Calculated properties

We ran PET-OMAD-S (machine-learned potential) on MgTaRuCu (F-43m) and found that its volume is 14.7 Å³ per atom.

We ran PET-OMAD-S (machine-learned potential) on In2B2PAs3 (Cm) and found that its volume is 19.4 Å³ per atom.

We ran r2SCAN meta-GGA on CoNi5Si3 (I-4m2) and found that its volume is 12.0 Å³ per atom.

We ran vdW-DF3-opt2 on C14H10Al2Cl4O4 (P-1) and found that its volume is 12.9 Å³ per atom. In the lab, it shows a volume of 13.42 Å³/atom (100 K, diffraction).

When ScTi5N6 (C2/m) (at 8 GPa) is calculated with DFT (PBEsol), the volume is 9.3 Å³ per atom.

We ran r²SCAN+D3(BJ) on Ta2CSeTe (P3m1) and found that its volume is 18.3 Å³ per atom.

When C28H30O2S2 (P-1) (at 4 GPa) is calculated with r²SCAN+D3(BJ), the volume is 7.7 Å³ per atom. When C28H30O2S2 (P-1) at ambient pressure is measured, the volume is 9.95 Å³/atom (293 K, diffraction).

We ran r2SCAN meta-GGA on Fe2Pd8Ir (C2/m) and found that its volume is 14.5 Å³ per atom.

We ran SevenNet-0 (machine-learned potential) on TaNbIr6 (P-6m2) (+3% biaxial strain in the (0001) plane) and found that its volume is 15.4 Å³ per atom.

When Ca2TaO3 (Immm) (at 4 GPa) is calculated with PET-OMat-S (machine-learned potential), the volume is 12.1 Å³ per atom.

When PuCoC2 (Amm2) is calculated with r2SCAN meta-GGA, the volume is 12.4 Å³ per atom.

We ran r²SCAN+D3(BJ) on BiS2 (C2/m) and found that its volume is 26.7 Å³ per atom.

When CaGeTe2 (P4/mmm) is calculated with HSE06 hybrid DFT, the volume is 29.7 Å³ per atom.

We ran HSE06 hybrid DFT on HfTi2PdNi3P4 (Pm) (-1% biaxial strain in the (001) plane) and found that its volume is 13.9 Å³ per atom.

We ran r²SCAN+rVV10 on CaFeNiSi2 (I-4m2) and found that its volume is 14.8 Å³ per atom.

We ran DFT (PBEsol) on CrCdO6I (P-31m) and found that its volume is 12.4 Å³ per atom.

When SrGaTaO5 (C2/c) (+0.75% uniaxial strain along [010]) is calculated with r2SCAN meta-GGA, the volume is 13.8 Å³ per atom.

We ran WC on SrCF (C2/m) (-4.5% biaxial strain in the (001) plane) and found that its volume is 16.4 Å³ per atom.

We ran HSE06 hybrid DFT on SiGe (P-6m2) (-1.5% biaxial strain in the (10-10) plane) and found that its volume is 20.8 Å³ per atom.

When W2S3Se (Cm) (-1.2% biaxial strain in the (100) plane) is calculated with r²SCAN+D3(BJ), the volume is 18.3 Å³ per atom.

When CaPdBN (P4/nmm) is calculated with SevenNet-l3i5 (machine-learned potential), the volume is 13.8 Å³ per atom.

We ran r²SCAN+D3(BJ) on C2H6Cd (P21/c) and found that its volume is 10.0 Å³ per atom. In the lab, C2H6Cd (P21/c) shows a volume of 11.16 Å³/atom (150 K, diffraction).

When Cu3Au-type SnNi3 is calculated with HSE06 hybrid DFT, the volume is 12.5 Å³ per atom. Measurements on it find a volume of 13.03 Å³/atom (diffraction).

When Ac2O3 (P-3m1) (-2% biaxial strain in the (0001) plane) is calculated with PET-OMat-S (machine-learned potential), the volume is 18.2 Å³ per atom. Experiment gives unstrained Ac2O3 (P-3m1) a volume of 18.16 Å³/atom (diffraction).